DFT results

intermetallic EuPdCdHg (F-43m, #216); PBEsol; density of states within about 0.2 eV of the Fermi level 1.310 states/eV per atom; mean Fermi velocity 2.803 10⁵ m/s; spin polarisation near the Fermi level 59.74 %; largest spin moment on one atom 6.488 μB
LaNiBN (P4/nmm), +0.8% biaxial strain in the (110) plane; PBE; density of states within about 0.2 eV of the Fermi level 0.439 states/eV per atom
Y2GaPb2As (yttrium gallium lead arsenide) (Amm2, #38); PBE; density of states within about 0.2 eV of the Fermi level 0.421 states/eV per atom
ThAu (Cmcm), +3% biaxial strain in the (001) plane, other dimensions held; r2SCAN; density of states within about 0.2 eV of the Fermi level 1.114 states/eV per atom; mean Fermi velocity 3.192 10⁵ m/s; energy relative to the unstrained cell 28.87 meV/atom; mean in-plane stress, positive in tension 5.501 GPa
GeSiC (Imm2, #44), biaxially strained by -2% in the (001) plane; GFN1-xTB (tight binding); density of states within about 0.2 eV of the Fermi level 0.099 states/eV per atom; energy relative to the unstrained cell 8.523 meV/atom; mean in-plane stress, positive in tension -4.339 GPa
orthorhombic NiGe (Pnma), -3% biaxial strain in the (010) plane; PBE; density of states within about 0.2 eV of the Fermi level 0.299 states/eV per atom; mean in-plane stress, positive in tension -4.523 GPa
Sn3ZnO4 (Pm-3m); LDA; density of states within about 0.2 eV of the Fermi level 0.216 states/eV per atom
NbMoC2 (niobium molybdenum carbide) (P4/mmm, #123); PBEsol; density of states within about 0.2 eV of the Fermi level 0.451 states/eV per atom; mean Fermi velocity 6.942 10⁵ m/s; shear modulus (Hill average) 200.9 GPa; Young's modulus (Hill average) 503.0 GPa; elastic constant C11 585.1 GPa; elastic constant C12 286.2 GPa
TiGe (titanium germanide) (Fm-3m, #225); PBEsol; density of states within about 0.2 eV of the Fermi level 0.313 states/eV per atom; mean Fermi velocity 3.581 10⁵ m/s; shear modulus (Hill average) 29.53 GPa; Young's modulus (Hill average) 81.90 GPa; elastic constant C11 277.6 GPa; elastic constant C12 42.11 GPa
B2 HfPt (Pm-3m, #221); WC; density of states within about 0.2 eV of the Fermi level 0.779 states/eV per atom; mean Fermi velocity 6.473 10⁵ m/s
CsCl-type LaHg (Pm-3m, #221); AM05; density of states within about 0.2 eV of the Fermi level 1.303 states/eV per atom; mean Fermi velocity 3.736 10⁵ m/s
TaMoS4 (P-6m2), +1% biaxial strain in the (0001) plane; LDA; density of states within about 0.2 eV of the Fermi level 0.400 states/eV per atom
Ag3Cu3In2 (Pm); r2SCAN; density of states within about 0.2 eV of the Fermi level 0.287 states/eV per atom
VSn2S6 (P-3m1); PBEsol; density of states within about 0.2 eV of the Fermi level 0.291 states/eV per atom; spin polarisation near the Fermi level 83.80 %; largest spin moment on one atom 1.462 μB
CSi3 (P3m1, #156), biaxially strained by +0.5% in the (0001) plane; LDA; density of states within about 0.2 eV of the Fermi level 0.167 states/eV per atom
Ni4SiGe3 (Pm), -1% biaxial strain in the (001) plane; PBEsol; density of states within about 0.2 eV of the Fermi level 0.307 states/eV per atom; energy relative to the unstrained cell 2.085 meV/atom; mean in-plane stress, positive in tension -2.619 GPa
TaMoN2I2 (P-6m2, #187); PBE; density of states within about 0.2 eV of the Fermi level 0.695 states/eV per atom
B31 NiSi, biaxially strained by -1.2% in the (001) plane; LDA; density of states within about 0.2 eV of the Fermi level 0.266 states/eV per atom; energy relative to the unstrained cell 3.489 meV/atom; mean in-plane stress, positive in tension -4.176 GPa
TiAl (P-6m2); PBE; density of states within about 0.2 eV of the Fermi level 1.283 states/eV per atom; mean Fermi velocity 2.897 10⁵ m/s
L11 NiCu; PBE (remark: doubtful); density of states within about 0.2 eV of the Fermi level 0.880 states/eV per atom; spin polarisation near the Fermi level -22.96 %
LaIr2Si2 (lanthanum iridium silicide) (P4/nmm, #129); optB88-vdW (remark: doubtful); density of states within about 0.2 eV of the Fermi level 0.586 states/eV per atom
SnVS4 (tin vanadium sulfide), 2D slab; PBEsol; density of states within about 0.2 eV of the Fermi level 0.425 states/eV per atom; spin polarisation near the Fermi level 50.14 %; largest spin moment on one atom 0.623 μB
bcc Fe (Im-3m), +2.4% uniaxial strain along [001]; PBE; density of states within about 0.2 eV of the Fermi level 0.938 states/eV per atom; mean Fermi velocity 4.152 10⁵ m/s; spin polarisation near the Fermi level 45.83 %; largest spin moment on one atom 2.147 μB [expt.: unstrained Fe (Im-3m): ordered moment 2.2 μB (for Fe, by neutron scattering)]
C15 ScAl2 (Fd-3m), at 9 GPa; PBE; density of states within about 0.2 eV of the Fermi level 0.585 states/eV per atom
CuO (copper oxide) (P4_2/mmc, #131), +3% biaxial (001) strain at constant perpendicular cell length; PBE; density of states within about 0.2 eV of the Fermi level 0.556 states/eV per atom; mean Fermi velocity 2.984 10⁵ m/s; energy relative to the unstrained cell 12.13 meV/atom
Y3Se4 (yttrium selenide), 2D slab; rSCAN; density of states within about 0.2 eV of the Fermi level 0.248 states/eV per atom
Ti (Im-3m, #229); r2SCAN; density of states within about 0.2 eV of the Fermi level 2.206 states/eV per atom; mean Fermi velocity 2.962 10⁵ m/s
tetragonal Mo2N; PBE; density of states within about 0.2 eV of the Fermi level 0.677 states/eV per atom
RuVCN (P63mc); PBEsol; density of states within about 0.2 eV of the Fermi level 0.645 states/eV per atom
intermetallic TaNb3 (Fm-3m, #225), biaxially strained by +2% in the (001) plane; PBEsol; density of states within about 0.2 eV of the Fermi level 1.469 states/eV per atom; mean Fermi velocity 5.163 10⁵ m/s; energy relative to the unstrained cell 10.61 meV/atom; mean in-plane stress, positive in tension 4.939 GPa
Hf2TiC3 (P-3m1), +1.5% biaxial strain in the (0001) plane; PBE; density of states within about 0.2 eV of the Fermi level 0.151 states/eV per atom; energy relative to the unstrained cell 8.180 meV/atom; mean in-plane stress, positive in tension 7.450 GPa
Cr4CN3 (Cmmm, #65); PBE; density of states within about 0.2 eV of the Fermi level 0.742 states/eV per atom; spin polarisation near the Fermi level 39.79 %; largest spin moment on one atom 1.794 μB